compound; space group; case; observed; functional; result
Ag2CdGeTe4; I-4; (102) surface; -; HSE06, as a correction to r2SCAN+rVV10; "ionisation energy by HSE06 5.39 eV; electron affinity by HSE06 at the most stable face 4.43 eV"
GaZnAsS; No. 160; (11-20)-oriented surface, against: ZnS; -; HSE06, as a correction to r2SCAN+rVV10; "ionisation energy by HSE06 5.51 eV; electron affinity by HSE06 3.47 eV"
AlLiTeSe; No. 9; (010)-oriented surface, atoms: as cut; -; HSE06, as a correction to r2SCAN+rVV10; "ionisation energy by HSE06 5.79 eV; electron affinity by HSE06 2.62 eV"
zinc blende GaP; -; (110)-oriented surface; ionisation energy 5.98 eV (single crystal, (110) face, 1x1 surface), electron affinity 3.74 eV ((110) face, photoemission ionisation energy less the band gap); HSE06, as a correction to r2SCAN+rVV10; "ionisation energy by HSE06 5.74 eV; electron affinity by HSE06 at the most stable face 3.49 eV"
4H-SnSe2; No. 186; (0001)-oriented surface; SnSe2 (P-3m1): electron affinity 5.18 eV (n-type); HSE06, as a correction to r2SCAN+rVV10; "ionisation energy by HSE06 6.25 eV; electron affinity by HSE06 5.45 eV"
HgLiAsO4; No. 82; (100)-oriented surface; -; HSE06, as a correction to r2SCAN+rVV10; "ionisation energy by HSE06 8.82 eV; electron affinity by HSE06 5.53 eV"
MgCu2GeTe3S; No. 8; (010)-oriented surface, against: water; -; HSE06, as a correction to r2SCAN+rVV10; "ionisation energy by HSE06 5.60 eV; electron affinity by HSE06 4.41 eV"
B3 MgS; -; (110)-oriented surface; -; HSE06, as a correction to r2SCAN+rVV10; "ionisation energy by HSE06 7.22 eV; electron affinity by HSE06 2.63 eV"